compound; symmetry; system; method; result; expt.
Co2PtCu4; R3m; silver on the copper site (Ag_Cu) (site 2 of 4), biaxial ε_∥ = -3.6% on (0001), 6.25% Ag; GGA-PBEsol; "lattice constant a 2.485 Å; lattice constant c 44.86 Å; mean distance from the doped site to its 12 nearest neighbours 2.546 Å; change in volume per atom 1.014 %"; -
In2GaAlP4; Cm; -2% biaxial strain in the (001) plane, indexed on the ordered cell; GGA-PBEsol; "lattice constant a 13.00 Å; lattice constant b 3.918 Å; lattice constant c 7.045 Å"; -
La4Se3O4; Amm2; phosphorus on the selenium site (P_Se) (13-fold site), 1 out of 9; GGA-PBEsol; "lattice constant a 8.327 Å; lattice constant b 4.086 Å; lattice constant c 13.09 Å; mean distance from the doped site to its 13 nearest neighbours 3.263 Å; change in volume per atom -0.767 %"; -
Cd2HgSeTe2; P3m1; manganese on the cadmium site (Mn_Cd) (next to 1 Se and 3 Te), 1 out of 8; r²SCAN; "lattice constant a 4.546 Å; lattice constant c 11.08 Å; mean distance from the doped site to its 4 nearest neighbours 2.680 Å; change in volume per atom -0.955 %"; -
Cd2HgZnTe4; C2; -; GGA-PBE; "lattice constant a 9.219 Å; lattice constant b 13.01 Å; lattice constant c 6.520 Å; density 6.012 g/cm³; mean distance to the nearest neighbour 2.756 Å; mean distance from Cd to its 4 nearest neighbours 2.866 Å"; -
BiSbSe2Te; R3m; -; PBE+D3(BJ); "lattice constant a 4.171 Å; lattice constant c 28.77 Å; density 7.082 g/cm³; mean distance to the nearest neighbour 2.907 Å; mean spacing of the layers 9.589 Å"; a = 4.16, c = 29.41 Å (powder XRD of crushed crystals)
Sn3Ge; P3m1; -; GGA-PBE; "lattice constant a 4.537 Å; lattice constant c 7.485 Å; density 5.336 g/cm³; mean distance to the nearest neighbour 2.746 Å; shortest distance between two atoms other than H 2.705 Å"; -
2H-tin disulfide; -; -; PBE+D3(BJ); "lattice constant a 3.670 Å; lattice constant c 5.777 Å; density 4.505 g/cm³; mean distance to the nearest neighbour 2.584 Å; mean spacing of the layers 5.777 Å"; a = 3.645 Å (CdI2 type (C6)), density 4.5 g/cm³ (288 to 298 K)